We ran GGA-PBE on Gd2CuO4 in I4/mmm and found that its volume per atom is 13.1 Å3/atom. Experiment gives it a volume of 12.75 Å³/atom (diffraction).

When Ga5AlP6 in P3m1 is calculated with PET-MAD-S 1.6 (machine-learned potential), the volume per atom is 20.3 Å3/atom.

We ran PET-MAD-S 1.6 (machine-learned potential) on CsKTeCl6 in F-43m (+3% biaxial strain parallel to (111)) and found that its volume per atom is 32.2 Å3/atom.

We ran PET-OMAD-S (machine-learned potential) on Ga4SbAs2P in P-42m and found that its volume per atom is 23.4 Å3/atom.

We ran r2SCAN meta-GGA on Ti4In2BO in P-3m1 and found that its volume per atom is 15.4 Å3/atom.

When In2GaAlO6 in Cm (uniaxial strain ∥ [010]: -2%) is calculated with GGA-PBEsol, the volume per atom is 11.5 Å3/atom.

We ran AM05 on rhombohedral BaTiO3 in R3m (-1% biaxial strain in the (0001) plane) and found that its volume per atom is 12.8 Å3/atom. Experimentally, unstrained BaTiO3 (R3m) has a volume of 12.84 Å³/atom (diffraction).

We ran SevenNet-l3i5 (machine-learned potential) on Heusler CuNi2Sn and found that its volume per atom is 13.3 Å3/atom. Measurements on CuNi2Sn (Fm-3m) find a volume of 13.05 Å³/atom (diffraction).

When NaAgPdH4 in P4/nmm is calculated with SevenNet-l3i5 (machine-learned potential), the volume per atom is 11.9 Å3/atom.

When BiPSe4 in Cmcm is calculated with GGA-PBEsol, the volume per atom is 28.8 Å3/atom.

We ran GFN1-xTB (tight binding) on Co3NiSi4 in R3 (-1% biaxial strain parallel to (11-20)) and found that its volume per atom is 11.6 Å3/atom.

When Nd2Mn6Rh6P7 in P-1 is calculated with GGA-PBE, the volume per atom is 14.1 Å3/atom.

When Co2SSb2O in Pm (-0.75% biaxial strain parallel to (010)) is calculated with GGA-PBE, the volume per atom is 15.9 Å3/atom.

When Cd6SeSTe4 in P3 (uniaxial strain ∥ [1-100]: -2.4%) is calculated with Stillinger-Weber (force field), the volume per atom is 30.9 Å3/atom.

We ran PET-OMAD-S (machine-learned potential) on SiC in P-6m2 and found that its volume per atom is 8.9 Å3/atom. As measured, SiC (R3m) has a volume of 10.35 Å³/atom (diffraction).

When Cd2SbCl in P3m1 is calculated with GGA-PBEsol, the volume per atom is 28.7 Å3/atom.

When Ti2AuCu in P4mm is calculated with SCAN, the volume per atom is 15.3 Å3/atom.

We ran SevenNet-l3i5 (machine-learned potential) on PbSbS2Br in C2/m (uniaxial strain ∥ [100]: +1%) and found that its volume per atom is 29.7 Å3/atom.

When Mg2SnSiN4 in I-4 (-1% biaxial strain in the (001) plane) is calculated with SevenNet-l3i5 (machine-learned potential), the volume per atom is 12.4 Å3/atom.

When Ga8Te2Se5S in P3m1 is calculated with PBE+D3(BJ), the volume per atom is 25.6 Å3/atom.

When SnGeSiO6 in P2 is calculated with r2SCAN meta-GGA, the volume per atom is 17.2 Å3/atom.

When Tl2ZnCl4 in P2_1 is calculated with DFT-LDA (remark: doubtful: it relaxed to a cell whose proportions differ from the given one's by over 8%), the volume per atom is 25.7 Å3/atom.

We ran GGA-PBEsol on Ga3V3N8 in P-6 (+1% biaxial strain parallel to (0001)) and found that its volume per atom is 13.0 Å3/atom.

We ran GGA-PBEsol on HfN in P-6m2 and found that its volume per atom is 11.7 Å3/atom. Measurements on HfN (Fm-3m) find a volume of 11.53 Å³/atom (diffraction).